First-principles data

Calculations on Cu2HgSnSeS3 in #8 with Boltzmann equation in r2SCAN yield a fractional contribution of intermode tunnelling to κ_ph at T = 300 K from the phonon Boltzmann equation in r2SCAN of 5.33 % and a r2SCAN average phonon linewidth-to-frequency ratio at 300 K of 3.9 %. With Boltzmann equation in r2SCAN+rVV10, we obtain for ordered MgTe0.75Se0.25 in #115 a fractional contribution of intermode tunnelling to κ_ph at T = 300 K from the phonon Boltzmann equation in r2SCAN of 0.72 %, a max-to-min anisotropy ratio of the phonon thermal conductivity at 300 K from r²SCAN BTE calculations of 1.24, a lattice thermal conductivity along the least conductive direction at 300 K (BTE, r2SCAN) of 8.70 W/(m K), a r2SCAN BTE mode-averaged phonon linewidth normalized by frequency at 300 K of 0.78 % and an average lattice thermal conductivity at 300 K (r2SCAN+rVV10) of 10.1 W/(m K). With Boltzmann equation in r2SCAN+rVV10, we obtain for chalcopyrite MgSnAs2 in #122 a fractional contribution of intermode tunnelling to κ_ph at T = 300 K from the phonon Boltzmann equation in r2SCAN of 0.94 %, a max-to-min anisotropy ratio of the phonon thermal conductivity at 300 K from r²SCAN BTE calculations of 1.04, a lattice thermal conductivity along the least conductive direction at 300 K (BTE, r2SCAN) of 12.88 W/(m K), a r2SCAN BTE mode-averaged phonon linewidth normalized by frequency at 300 K of 0.76 %, an orientation-averaged phonon thermal conductivity at 300 K from r²SCAN Boltzmann transport calculations of 13.06 W/(m K) and a r²SCAN+rVV10 κ_l,avg at T = 300 K and grain size d = 20 nm of 2.4 W/(m K). Calculations on Sr3Al3Ge2SbO14 in #150 with Boltzmann equation in r2SCAN yield a fractional contribution of intermode tunnelling to κ_ph at T = 300 K from the phonon Boltzmann equation in r2SCAN of 20.83 %, a max-to-min anisotropy ratio of the phonon thermal conductivity at 300 K from r²SCAN BTE calculations of 1.49, a lattice thermal conductivity along the least conductive direction at 300 K (BTE, r2SCAN) of 2.05 W/(m K), a r2SCAN average phonon linewidth-to-frequency ratio at 300 K of 2.3 % and an orientation-averaged phonon thermal conductivity at 300 K from r²SCAN Boltzmann transport calculations of 2.39 W/(m K). With Boltzmann equation in r2SCAN, we obtain for spinel nickel orthogermanate a fractional contribution of intermode tunnelling to κ_ph at T = 300 K from the phonon Boltzmann equation in r2SCAN of 2.00 % and a r2SCAN average phonon linewidth-to-frequency ratio at 300 K of 0.9 %. With Boltzmann equation in r2SCAN, we obtain for K3OI in Pm-3m a fractional contribution of intermode tunnelling to κ_ph at T = 300 K from the phonon Boltzmann equation in r2SCAN of 14.26 %, a max-to-min anisotropy ratio of the phonon thermal conductivity at 300 K from r²SCAN BTE calculations of 1.00, a lattice thermal conductivity along the least conductive direction at 300 K (BTE, r2SCAN) of 0.86 W/(m K), a r2SCAN BTE mode-averaged phonon linewidth normalized by frequency at 300 K of 6.19 % and a directionally averaged lattice contribution to the thermal conductivity at 300 K (DFT, r2SCAN) of 0.858 W/(m K). Calculations on CaCd2Sb2 in #164 with Boltzmann equation in r2SCAN yield a fractional contribution of intermode tunnelling to κ_ph at T = 300 K from the phonon Boltzmann equation in r2SCAN of 7.11 %, a max-to-min anisotropy ratio of the phonon thermal conductivity at 300 K from r²SCAN BTE calculations of 1.37, a lattice thermal conductivity along the least conductive direction at 300 K (BTE, r2SCAN) of 1.56 W/(m K), a r2SCAN BTE mode-averaged phonon linewidth normalized by frequency at 300 K of 4.03 % and a directionally averaged lattice contribution to the thermal conductivity at 300 K (DFT, r2SCAN) of 1.9 W/(m K). In the lab, it shows a thermal conductivity of 1.06 W/(m K) (295 K, less the electrons' part, measured total less a negligible Wiedemann-Franz part). Calculations on NaZn2AlS4 in I-42m with Boltzmann equation in r2SCAN+rVV10 yield a fractional contribution of intermode tunnelling to κ_ph at T = 300 K from the phonon Boltzmann equation in r2SCAN of 3.22 %, a max-to-min anisotropy ratio of the phonon thermal conductivity at 300 K from r²SCAN BTE calculations of 1.18, a lattice thermal conductivity along the least conductive direction at 300 K (BTE, r2SCAN) of 4.98 W/(m K), a r2SCAN BTE mode-averaged phonon linewidth normalized by frequency at 300 K of 1.85 % and an average lattice thermal conductivity at 300 K (r2SCAN+rVV10) of 5.57 W/(m K). Calculations on ordered Hg0.5Zn0.5Te in #115 with Boltzmann equation in r2SCAN+rVV10 yield a fractional contribution of intermode tunnelling to κ_ph at T = 300 K from the phonon Boltzmann equation in r2SCAN of 4.73 %, a max-to-min anisotropy ratio of the phonon thermal conductivity at 300 K from r²SCAN BTE calculations of 1.60, a lattice thermal conductivity along the least conductive direction at 300 K (BTE, r2SCAN) of 1.05 W/(m K), a r2SCAN BTE mode-averaged phonon linewidth normalized by frequency at 300 K of 4.04 % and an orientation-averaged phonon thermal conductivity at 300 K from r²SCAN Boltzmann transport calculations of 1.47 W/(m K). Calculations on Na6WP4 in #186 with Boltzmann equation in r2SCAN yield a fractional contribution of intermode tunnelling to κ_ph at T = 300 K from the phonon Boltzmann equation in r2SCAN of 11.22 %, a max-to-min anisotropy ratio of the phonon thermal conductivity at 300 K from r²SCAN BTE calculations of 1.24, a lattice thermal conductivity along the least conductive direction at 300 K (BTE, r2SCAN) of 1.79 W/(m K), a r2SCAN BTE mode-averaged phonon linewidth normalized by frequency at 300 K of 2.20 % and an orientation-averaged phonon thermal conductivity at 300 K from r²SCAN Boltzmann transport calculations of 1.93 W/(m K). Calculations on stannite CZGeS in #121 with Boltzmann equation in r2SCAN+rVV10 yield a fractional contribution of intermode tunnelling to κ_ph at T = 300 K from the phonon Boltzmann equation in r2SCAN of 1.41 %, a max-to-min anisotropy ratio of the phonon thermal conductivity at 300 K from r²SCAN BTE calculations of 1.16, a lattice thermal conductivity along the least conductive direction at 300 K (BTE, r2SCAN) of 9.29 W/(m K), a r2SCAN BTE mode-averaged phonon linewidth normalized by frequency at 300 K of 2.00 % and an orientation-averaged phonon thermal conductivity at 300 K from r²SCAN Boltzmann transport calculations of 10.26 W/(m K). With Boltzmann equation in r2SCAN, we obtain for Ca3AlAs3 in #62 a fractional contribution of intermode tunnelling to κ_ph at T = 300 K from the phonon Boltzmann equation in r2SCAN of 9.85 %, a max-to-min anisotropy ratio of the phonon thermal conductivity at 300 K from r²SCAN BTE calculations of 2.42, a lattice thermal conductivity along the least conductive direction at 300 K (BTE, r2SCAN) of 1.52 W/(m K), a r2SCAN BTE mode-averaged phonon linewidth normalized by frequency at 300 K of 1.36 % and a directionally averaged lattice contribution to the thermal conductivity at 300 K (DFT, r2SCAN) of 2.33 W/(m K). Calculations on beta-bismuth orthoniobate with Boltzmann equation in r2SCAN yield a fractional contribution of intermode tunnelling to κ_ph at T = 300 K from the phonon Boltzmann equation in r2SCAN of 32.57 %, a max-to-min anisotropy ratio of the phonon thermal conductivity at 300 K from r²SCAN BTE calculations of 1.23, a κ_lat along the lowest-conductivity axis (T = 300 K, r²SCAN) of 1.68 W/(m K), a r2SCAN BTE mode-averaged phonon linewidth normalized by frequency at 300 K of 4.23 % and an orientation-averaged phonon thermal conductivity at 300 K from r²SCAN Boltzmann transport calculations of 1.88 W/(m K). With Boltzmann equation in r2SCAN+rVV10, we obtain for HgCd2Te3 in #36 a fractional contribution of intermode tunnelling to κ_ph at T = 300 K from the phonon Boltzmann equation in r2SCAN of 12.88 %, a max-to-min anisotropy ratio of the phonon thermal conductivity at 300 K from r²SCAN BTE calculations of 1.24, a lattice thermal conductivity along the least conductive direction at 300 K (BTE, r2SCAN) of 0.79 W/(m K), a r2SCAN BTE mode-averaged phonon linewidth normalized by frequency at 300 K of 5.53 % and an orientation-averaged phonon thermal conductivity at 300 K from r²SCAN Boltzmann transport calculations of 0.86 W/(m K). Calculations on ordered Mg0.5Zn0.5O in #26 with Boltzmann equation in r2SCAN yield a fractional contribution of intermode tunnelling to κ_ph at T = 300 K from the phonon Boltzmann equation in r2SCAN of 0.00 %, a max-to-min anisotropy ratio of the phonon thermal conductivity at 300 K from r²SCAN BTE calculations of 1.35, a lattice thermal conductivity along the least conductive direction at 300 K (BTE, r2SCAN) of 28.41 W/(m K), a r2SCAN BTE mode-averaged phonon linewidth normalized by frequency at 300 K of 0.80 % and a directionally averaged lattice contribution to the thermal conductivity at 300 K (DFT, r2SCAN) of 33.1 W/(m K). Calculations on LuGaO3 in #185 with Boltzmann equation in r2SCAN yield a fractional contribution of intermode tunnelling to κ_ph at T = 300 K from the phonon Boltzmann equation in r2SCAN of 4.06 %, a max-to-min anisotropy ratio of the phonon thermal conductivity at 300 K from r²SCAN BTE calculations of 1.20, a lattice thermal conductivity along the least conductive direction at 300 K (BTE, r2SCAN) of 14.18 W/(m K), a r2SCAN BTE mode-averaged phonon linewidth normalized by frequency at 300 K of 1.86 %, an orientation-averaged phonon thermal conductivity at 300 K from r²SCAN Boltzmann transport calculations of 15.13 W/(m K) and a direction-averaged κ_L (r2SCAN, 300 K, 20 nm grains) of 3.67 W/(m K). Calculations on CdInSbTe in #160 with Boltzmann equation in r2SCAN yield a fractional contribution of intermode tunnelling to κ_ph at T = 300 K from the phonon Boltzmann equation in r2SCAN of 0.86 %, a max-to-min anisotropy ratio of the phonon thermal conductivity at 300 K from r²SCAN BTE calculations of 1.05, a lattice thermal conductivity along the least conductive direction at 300 K (BTE, r2SCAN) of 5.77 W/(m K), a r2SCAN BTE mode-averaged phonon linewidth normalized by frequency at 300 K of 1.58 % and a directionally averaged lattice contribution to the thermal conductivity at 300 K (DFT, r2SCAN) of 6 W/(m K). Calculations on ZnBeSi2N4 in I-4 with Boltzmann equation in r2SCAN yield a fractional contribution of intermode tunnelling to κ_ph at T = 300 K from the phonon Boltzmann equation in r2SCAN of 0.23 %, a max-to-min anisotropy ratio of the phonon thermal conductivity at 300 K from r²SCAN BTE calculations of 1.26, a lattice thermal conductivity along the least conductive direction at 300 K (BTE, r2SCAN) of 48.90 W/(m K), a r2SCAN BTE mode-averaged phonon linewidth normalized by frequency at 300 K of 0.35 %, an orientation-averaged phonon thermal conductivity at 300 K from r²SCAN Boltzmann transport calculations of 53.07 W/(m K) and a direction-averaged κ_L (r2SCAN, 300 K, 50 nm grains) of 14.5 W/(m K). With Boltzmann equation in r2SCAN, we obtain for Ga2AlN3 in #44 a fractional contribution of intermode tunnelling to κ_ph at T = 300 K from the phonon Boltzmann equation in r2SCAN of 0.07 %, a max-to-min anisotropy ratio of the phonon thermal conductivity at 300 K from r²SCAN BTE calculations of 1.31, a lattice thermal conductivity along the least conductive direction at 300 K (BTE, r2SCAN) of 113.78 W/(m K), a r2SCAN BTE mode-averaged phonon linewidth normalized by frequency at 300 K of 0.33 % and a directionally averaged lattice contribution to the thermal conductivity at 300 K (DFT, r2SCAN) of 126.7 W/(m K). Calculations on ZnSb2 in #98 with Boltzmann equation in r2SCAN+rVV10 yield a fractional contribution of intermode tunnelling to κ_ph at T = 300 K from the phonon Boltzmann equation in r2SCAN of 3.89 % and a r2SCAN+vdW average phonon linewidth-to-frequency ratio at 300 K of 2.4 %. Calculations on MgCd2Se2S in Cmc21 with Boltzmann equation in r2SCAN yield a fractional contribution of intermode tunnelling to κ_ph at T = 300 K from the phonon Boltzmann equation in r2SCAN of 1.91 %, a max-to-min anisotropy ratio of the phonon thermal conductivity at 300 K from r²SCAN BTE calculations of 1.15, a lattice thermal conductivity along the least conductive direction at 300 K (BTE, r2SCAN) of 4.23 W/(m K), a r2SCAN BTE mode-averaged phonon linewidth normalized by frequency at 300 K of 1.53 % and an orientation-averaged phonon thermal conductivity at 300 K from r²SCAN Boltzmann transport calculations of 4.59 W/(m K). With Boltzmann equation in r2SCAN, we obtain for GaAlN2 in P3m1 a fractional contribution of intermode tunnelling to κ_ph at T = 300 K from the phonon Boltzmann equation in r2SCAN of 0.00 %, a max-to-min anisotropy ratio of the phonon thermal conductivity at 300 K from r²SCAN BTE calculations of 1.61, a lattice thermal conductivity along the least conductive direction at 300 K (BTE, r2SCAN) of 132.65 W/(m K), a r2SCAN BTE mode-averaged phonon linewidth normalized by frequency at 300 K of 0.30 % and a directionally averaged lattice contribution to the thermal conductivity at 300 K (DFT, r2SCAN) of 186.3 W/(m K). With Boltzmann equation in r2SCAN, we obtain for natroxalate (sodium ethanedioate) a fractional contribution of intermode tunnelling to κ_ph at T = 300 K from the phonon Boltzmann equation in r2SCAN of 23.06 %, a max-to-min anisotropy ratio of the phonon thermal conductivity at 300 K from r²SCAN BTE calculations of 1.28, a lattice thermal conductivity along the least conductive direction at 300 K (BTE, r2SCAN) of 1.51 W/(m K), a r2SCAN BTE mode-averaged phonon linewidth normalized by frequency at 300 K of 7.13 % and a directionally averaged lattice contribution to the thermal conductivity at 300 K (DFT, r2SCAN) of 1.7 W/(m K). Calculations on Dy5Ru2Te2 in #64 with Boltzmann equation in r2SCAN yield a fractional contribution of intermode tunnelling to κ_ph at T = 300 K from the phonon Boltzmann equation in r2SCAN of 40.00 % and a r2SCAN average phonon linewidth-to-frequency ratio at 300 K of 6.5 %. With Boltzmann equation in r2SCAN, we obtain for CsHoO2 in #194 a fractional contribution of intermode tunnelling to κ_ph at T = 300 K from the phonon Boltzmann equation in r2SCAN of 2.05 %, a max-to-min anisotropy ratio of the phonon thermal conductivity at 300 K from r²SCAN BTE calculations of 1.81, a lattice thermal conductivity along the least conductive direction at 300 K (BTE, r2SCAN) of 4.91 W/(m K), a r2SCAN BTE mode-averaged phonon linewidth normalized by frequency at 300 K of 2.35 % and a directionally averaged lattice contribution to the thermal conductivity at 300 K (DFT, r2SCAN) of 7.58 W/(m K). With Boltzmann equation in r2SCAN+rVV10, we obtain for TlCuTiS3 in P21/m a fractional contribution of intermode tunnelling to κ_ph at T = 300 K from the phonon Boltzmann equation in r2SCAN of 14.00 %, a κ_lat anisotropy (most conductive over least conductive direction) at T = 300 K in r2SCAN with a dispersion correction of 2.97, a minimum over directions of the lattice thermal conductivity (LTC) at 300 K using r²SCAN with a dispersion correction of 0.79 W/(m K), a r2SCAN+vdW average phonon linewidth-to-frequency ratio at 300 K of 4.4 % and an orientation-averaged phonon thermal conductivity at 300 K from r²SCAN Boltzmann transport calculations of 1.39 W/(m K). With Boltzmann equation in r2SCAN, we obtain for antifluorite Mg2Ge in Fm-3m a fractional contribution of intermode tunnelling to κ_ph at T = 300 K from the phonon Boltzmann equation in r2SCAN of 2.10 %, a max-to-min anisotropy ratio of the phonon thermal conductivity at 300 K from r²SCAN BTE calculations of 1.00, a lattice thermal conductivity along the least conductive direction at 300 K (BTE, r2SCAN) of 10.12 W/(m K), a r2SCAN BTE mode-averaged phonon linewidth normalized by frequency at 300 K of 1.14 % and a directionally averaged lattice contribution to the thermal conductivity at 300 K (DFT, r2SCAN) of 10.12 W/(m K). Experimentally, it has a thermal conductivity of 0.0628 W/(cm K). With Boltzmann equation in r2SCAN+rVV10, we obtain for cubic cadmium(II) selenide in #216 a fractional contribution of intermode tunnelling to κ_ph at T = 300 K from the phonon Boltzmann equation in r2SCAN of 2.00 %, a max-to-min anisotropy ratio of the phonon thermal conductivity at 300 K from r²SCAN BTE calculations of 1.00, a lattice thermal conductivity along the least conductive direction at 300 K (BTE, r2SCAN) of 7.07 W/(m K), a r2SCAN BTE mode-averaged phonon linewidth normalized by frequency at 300 K of 2.60 % and an average lattice thermal conductivity at 300 K (r2SCAN+rVV10) of 7.07 W/(m K). Experimentally, CdSe (hexagonal, P63mc) has a thermal conductivity of 0.09 W/(cm K). Calculations on Ca2MgWO6 (calcium magnesium tungstate) in #14 with Boltzmann equation in r2SCAN yield a fractional contribution of intermode tunnelling to κ_ph at T = 300 K from the phonon Boltzmann equation in r2SCAN of 9.56 %, a max-to-min anisotropy ratio of the phonon thermal conductivity at 300 K from r²SCAN BTE calculations of 1.19, a lattice thermal conductivity along the least conductive direction at 300 K (BTE, r2SCAN) of 4.67 W/(m K), a r2SCAN BTE mode-averaged phonon linewidth normalized by frequency at 300 K of 2.13 % and a directionally averaged lattice contribution to the thermal conductivity at 300 K (DFT, r2SCAN) of 5.09 W/(m K). With Boltzmann equation in r2SCAN+rVV10, we obtain for Gd2SnI2 in P-3m1 a fractional contribution of intermode tunnelling to κ_ph at T = 300 K from the phonon Boltzmann equation in r2SCAN of 1.26 % and a r2SCAN+vdW average phonon linewidth-to-frequency ratio at 300 K of 0.8 %. With Boltzmann equation in r2SCAN, we obtain for In6WO12 in #148 a fractional contribution of intermode tunnelling to κ_ph at T = 300 K from the phonon Boltzmann equation in r2SCAN of 20.00 %, a max-to-min anisotropy ratio of the phonon thermal conductivity at 300 K from r²SCAN BTE calculations of 1.30, a lattice thermal conductivity along the least conductive direction at 300 K (BTE, r2SCAN) of 3.10 W/(m K), a r2SCAN BTE mode-averaged phonon linewidth normalized by frequency at 300 K of 4.00 % and a directionally averaged lattice contribution to the thermal conductivity at 300 K (DFT, r2SCAN) of 3.41 W/(m K). Calculations on TaVO4 in #109 with Boltzmann equation in r2SCAN yield a fractional contribution of intermode tunnelling to κ_ph at T = 300 K from the phonon Boltzmann equation in r2SCAN of 4.93 % and a r2SCAN BTE mode-averaged phonon linewidth normalized by frequency at 300 K of 1.77 %.